With DFT-PBEsol, we obtain for a nitrogen dopant on an oxygen site (NO) (6-fold site) in ZrBaO3 [P63/mmc] (on 1 of 18 sublattice sites) a net spin moment of the cell of 1 μB and a largest spin moment on one atom of 0.598 μB.

In the lab, Ge (Fd-3m) shows a volume of 22.64 Å³/atom (298 K, diffraction). Calculations on 4H-Ge [P63/mmc] with DFT-PBE yield a volume of 24.0 Å³ per atom.

In the lab, Sb2Se3 (Pnma) shows a smallest direct gap of 1.17 eV (orthorhombic, 298 K). Calculations on Sb2Se3 [Pnma] with vdW-DF-cx yield a calculated smallest direct gap of 0.871 eV.

Calculations on InZnScO4 (11-20) [R3m] (6.8 Å slab) with DFT-PBEsol yield a calculated band gap of 1.86 eV.

With BLYP, we obtain for YInAl10N12 [P-1] (remark: doubtful: it includes the strain energy of another functional's geometry) an energy of formation of -1.02 eV per atom.

With PBE0@PBE, we obtain for the (110) surface of pyrite-type ZnSe2 [Pa-3] (6.6 Å film) an ionization potential of 6.00 eV.

With DFT-PBEsol, we obtain for ordered Ge0.4Sn0.6 [C2/m] a density of states within about 0.4 eV of the Fermi level of 0.192 states/eV per atom.

When Cu (Fm-3m) is measured, the mean surface energy is 1.67 J/m². With PBEsol+D3(BJ), we obtain for dhcp Cu (0001) (14.5 Å slab) (remark: doubtful: the k-mesh, or the interpolation on it, may be too coarse) a surface energy of 2.68 J/m².

Calculations on β-NaS (11-20) (4.5 Å slab) with HSE06@PBE yield a calculated smallest direct gap of 2.898 eV.

With DFT-PBEsol, we obtain for double perovskite InAgCs2F6 [Fm-3m] a volume of 18.3 Å³ per atom.

With MACE-MPA-0 (machine-learned potential), we obtain for Sn2Pb2Cs2O7 [P-3] an energy of formation of -1.58 eV per atom.

With DFT-PBEsol, we obtain for a molybdenum dopant on a manganese site (MoMn) in Mn2SmSi2 [I4/mmm] (with 25% molybdenum and -3% equibiaxial strain parallel to (001) in the ordered crystal's frame) a net spin moment of the cell of 15.99 μB and a largest spin moment on one atom of 5.387 μB.

In experiments on Au0.5Ag0.5 (alloy, Fm-3m), the plasma energy is 9.02 eV (film, Drude term of a Drude plus two-critical-point model). With DFT-PBE, we obtain for L10 AuAg [P4/mmm] a density of states within about 0.4 eV of the Fermi level of 0.279 states/eV per atom, a Drude plasma energy (mean over directions) of 8.408 eV, a Drude plasma energy (in the basal plane) of 8.555 eV, a Drude plasma energy (along c) of 8.107 eV, a resistivity times mean free path, ρλ (mean over directions) of 9.273 10⁻¹⁶ Ω m² and a resistivity times mean free path, ρλ (in the basal plane) of 8.819 10⁻¹⁶ Ω m².

Calculations on Mo3SSe4Te [Cm] with PBE+D3(BJ) yield a hole mass (harmonic mean over directions) of 0.954 m_e.

Calculations on Li substituting for Ga in TiCu6Ga [P4/mmm] (1 in 4) with rev-vdW-DF2 yield a density of states within about 0.4 eV of the Fermi level of 0.660 states/eV per atom.

Calculations on BiSb (11-20) [R3m] (13.3 Å slab) with rSCAN yield an ionization potential of 4.62 eV.